Calculated properties

We ran r²SCAN on tetragonal perovskite O3SnSr and found that its V/N is 13.3 Å³/atom. Experiment gives O3SnSr (Pnma) a volume of 13.07 Å³/atom (diffraction).
We ran GGA-PBEsol on Cd2STe [P3m1] and found that its V/N is 29.0 Å³/atom.
When MgZnSe2 [P-4m2] is calculated with GGA-PBEsol, the V/N is 24.2 Å³/atom.
We ran GGA-PBEsol on beta-AlCo and found that its V/N is 11.3 Å³/atom.
We ran GGA-PBE on MoSi4W [C2/m] and found that its V/N is 13.6 Å³/atom.
We ran GGA-PBEsol on Ba2BiPZn [Ima2] and found that its V/N is 32.1 Å³/atom.
We ran r²SCAN on Ga3InTe4 [I-42m] and found that its V/N is 29.9 Å³/atom.
When B2Nb3 [P4/mbm] is calculated with GGA-PBE, the V/N is 12.7 Å³/atom.
We ran GGA-PBEsol on ClCsIK [P4/mmm] and found that its V/N is 45.2 Å³/atom.
We ran r²SCAN on tetragonal YOF [P4/nmm] and found that its V/N is 13.3 Å³/atom. Experimentally, YOF (R-3m) has a volume of 13.10 Å³/atom (diffraction).
We ran PET-MAD-S 1.6 (machine-learned potential) on fluorite-type F2Mg and found that its V/N is 9.9 Å³/atom. When F2Mg (P42/mnm) is measured, the volume is 10.88 Å³/atom (diffraction).
When GeSi5P2N6 [Pm] is calculated with PET-OMat-S (machine-learned potential), the V/N is 13.5 Å³/atom.
We ran PET-MAD-S 1.6+D3(BJ) (machine-learned potential) on Br2Cl3K5 [R-3m] and found that its V/N is 32.1 Å³/atom.
We ran r²SCAN on Ge2O8SiTi [Pmmn] and found that its V/N is 9.2 Å³/atom.
When AgK3 [Pm-3m] is calculated with GGA-PBE, the V/N is 48.4 Å³/atom.
When Ni3S2 [R32] is calculated with MACE-MPA-0 (machine-learned potential), the V/N is 13.4 Å³/atom. Experimentally, it has a volume of 13.60 Å³/atom (diffraction).
We ran GGA-PBEsol on MgZnSc3AlO8 [R3m] and found that its V/N is 11.3 Å³/atom.
When Cu2O3Sr [Cmmm] is calculated with GGA-PBEsol, the V/N is 13.0 Å³/atom.
When C6LiNa5 [Imm2] is calculated with r²SCAN, the V/N is 16.7 Å³/atom.
We ran GGA-PBEsol on La3Pt3In2Ga [Amm2] and found that its V/N is 22.5 Å³/atom.
We ran GGA-PBEsol on BiGe2SbSe4Te [Cm] and found that its V/N is 27.0 Å³/atom.
When As2Mg3P4 [P-43m] is calculated with r²SCAN, the V/N is 22.4 Å³/atom.
We ran GGA-PBEsol on γ-AlH3 and found that its V/N is 9.4 Å³/atom. Experimentally, it has a volume of 9.52 Å³/atom (293 K, diffraction).
We ran GGA-PBEsol on CrCS [Pmn21] and found that its V/N is 10.7 Å³/atom.